According to HSE06, monoclinic Ag<sub>2</sub>CO<sub>3</sub> ((010) plane strained biaxially by +0.75%) has a volume of 13.8 Å³/atom. In experiments on unstrained Ag2CO3 (P21/m), the volume is 12.57 Å³/atom (diffraction).

At the BLYP level, W<sub>2</sub>IrPt [Cmmm, no. 65] shows a volume of 16.0 Å³/atom.

At the PBEsol+D3(BJ) level, Sn<sub>2</sub>Sb<sub>2</sub>Te<sub>5</sub> [Cm, no. 8] shows a volume of 30.5 Å³/atom.

At the PET-OMAD-S (machine-learned potential) level, WTi<sub>3</sub>C<sub>4</sub> [P-6m2, no. 187] shows a volume of 10.4 Å³/atom.

According to TPSS, TiCu [Cmmm, no. 65] has a volume of 14.0 Å³/atom. When TiCu (P4/mmm) is measured, the volume is 14.08 Å³/atom (diffraction).

According to r2SCAN, zinc-blende BeS [F-43m] (at 1.5 GPa) has a volume of 14.2 Å³/atom.

According to PET-OMat-S (machine-learned potential), CdHg3Te4 [Amm2] has a volume of 36.9 Å³/atom.

According to PBEsol+U, Ti<sub>3</sub>N<sub>2</sub>O<sub>3</sub> [Cmcm, no. 63] has a volume of 11.7 Å³/atom.